First-principles data

According to r2SCAN+rVV10, Fe2O3(OH) in C2/m has a V/N of 8.7 A^3/atom.
At the HSE06+D3 level, CuMoI4 in Pmc21 shows a V/N of 31.3 A^3/atom.
As measured, Al2O3 (R-3c) has a volume of 8.47 Å³/atom (diffraction). According to r2SCAN+U, α-aluminum(III) oxide has a V/N of 8.5 A^3/atom.
According to r²SCAN, CrSiP2 in C2 has a V/N of 19.2 A^3/atom.
According to r²SCAN, Li2PtPb in F-43m has a V/N of 16.8 A^3/atom.
According to r²SCAN, AgTeO3 in P21/m has a V/N of 13.8 A^3/atom.
At the r2SCAN+rVV10 level, Mn4As2Te in R-3m shows a V/N of 19.9 A^3/atom.
According to r²SCAN, EuPtH3 in Pm-3m has a V/N of 10.9 A^3/atom.
When PdF3 (R-3c) is measured, the volume is 12.78 Å³/atom (diffraction). According to r²SCAN, palladium(II) hexafluoropalladate(IV) in R-3c has a V/N of 12.9 A^3/atom.
According to r²SCAN, Y2Al in Pnma (ISPIN = 1) has a V/N of 26.7 A^3/atom.
At the HSEsol level, In4SnTeBr4 in P-4m2 shows a V/N of 31.0 A^3/atom.
At the r2SCAN+D4 level, C8N4S6 in P-1 shows a V/N of 17.5 A^3/atom.
According to r2SCAN+rVV10, Li8Sb2Se in I4/mmm has a V/N of 17.6 A^3/atom.
At the r2SCAN+U level, KNiRuO4 in P21/m shows a V/N of 13.9 A^3/atom.
According to r2SCAN+rVV10, BaPd2Sb2 in P4/nmm has a V/N of 24.2 A^3/atom.
At the r²SCAN level, Tl2Cu2O3 in C2/m shows a V/N of 17.5 A^3/atom.
At the r²SCAN level, HfOsP in P-62m shows a V/N of 15.0 A^3/atom.
According to r²SCAN, Th3FeSb5 in P63/mcm has a V/N of 26.8 A^3/atom.
Experiment gives ZrNCl (R-3m) a volume of 17.29 Å³/atom (diffraction). At the r²SCAN level, beta-zirconium chloronitride shows a V/N of 18.0 A^3/atom.
At the GGA-PBE level, Mn2TeO6 in P-31m shows a V/N of 10.9 A^3/atom.
At the r²SCAN level, Cu5Fe3S6Cl2 in I-43m shows a V/N of 18.3 A^3/atom.
At the PBE0 level, NaCaLuF6 in P3 shows a V/N of 12.0 A^3/atom.
At the r²SCAN level, ScCrO3 in C2 shows a V/N of 10.7 A^3/atom.
As measured, BaPbF6 (R-3m) has a volume of 15.08 Å³/atom (diffraction). According to r²SCAN, barium hexafluoroplumbate(IV) in R-3 has a V/N of 15.0 A^3/atom.
According to r²SCAN, TmMgSn in I4/mmm has a V/N of 24.6 A^3/atom.
When CuTaS3 (Pnma) is measured, the volume is 19.80 Å³/atom (diffraction). At the r2SCAN+rVV10 level, CuTaS3 in Pnma shows a V/N of 20.3 A^3/atom.
According to r2SCAN+rVV10, ZrTi2S6 in C2/m has a V/N of 20.5 A^3/atom.
At the r²SCAN level, TlIF6 in R-3m shows a V/N of 17.7 A^3/atom.
According to r²SCAN, LuScFe4 in F-43m has a V/N of 15.1 A^3/atom.
In experiments on LiIrAl2 (Fm-3m), the volume is 13.54 Å³/atom (diffraction). According to r²SCAN, LiIrAl2 in Fm-3m has a V/N of 13.5 A^3/atom.
According to r²SCAN, Li3CrH6 in R-3 has a V/N of 8.7 A^3/atom.
Measurements on Rb2SnAs2 (Ibam) find a volume of 36.15 Å³/atom (diffraction). According to r²SCAN, Rb2SnAs2 in Ibam has a V/N of 36.9 A^3/atom.